DFT results

delafossite AgInO2, +1.6% isotropic strain within the (11-20) plane | DFT-r2SCAN | volume 15.1 Å³/atom [experiment: unstrained AgInO2 (R-3m): volume 14.63 Å³/atom (diffraction)]
barium thallium tantalum oxide (Ba2TlTaO6) in Fm-3m | r2SCAN+D3(BJ)-ATM | highest zone-centre vibration of the computed cell 814.0 cm⁻¹
BGa3In2P6 in Pmm2 | DFT-PBEsol | formation energy -0.18 eV/atom
lanthanum zinc silicide (LaZn3Si) in P4mm | vdW-DF3-opt1 | volume 18.3 Å³/atom
C2SiTa in Pmn21 | DFT-PBEsol | resistivity at 300 K 68.9 μΩ cm
S5SeSn3 in P3m1 | rVV10 | bulk modulus 36 GPa
calcium silver boride (CaAg3B) in P-6m2 | DFT-PBEsol | formation energy 0.24 eV/atom
ordered Ba0.5Ca0.5N6 in Pm | vdW-DF-cx | volume 14.4 Å³/atom
copper indium gallium oxide (Cu2InGaO4) in P2/m | DFT (LDA) (remark: doubtful) | hole mass (harmonic mean over directions) 1.127 m_e
SrLaYAg intermetallic in P4mm | optPBE-vdW | formation energy -0.13 eV/atom
AgCuSe4TiZn in I-4 | DFT-PBEsol | electron effective mass 0.74 m_e
copper zinc bromide (Cu2ZnBr4) in P-42m, under 4.5 GPa pressure | GFN1-xTB (tight binding) (remark: doubtful: it relaxed to a cell whose proportions differ from the given one's by over 8%) | lowest optical phonon at the zone centre (negative if imaginary) 46.92 cm⁻¹
ordered Ta0.25Nb0.75N in Cm | PET-OMAD-S (machine-learned potential) | formation energy -1.29 eV/atom
CsK2Sb in Fm-3m, -1% biaxial strain in the (001) plane | DFT-r2SCAN | energy relative to the unstrained cell 0.718 meV/atom | mean in-plane stress, positive in tension -0.261 GPa
niobium zirconium nitride (NbZr5N6) in P4/mmm | DFT-PBEsol | volume 11.6 Å³/atom
ordered Al0.8Ga0.2As in Imm2 | GFN1-xTB (tight binding) | lowest optical phonon at the zone centre (negative if imaginary) 53.44 cm⁻¹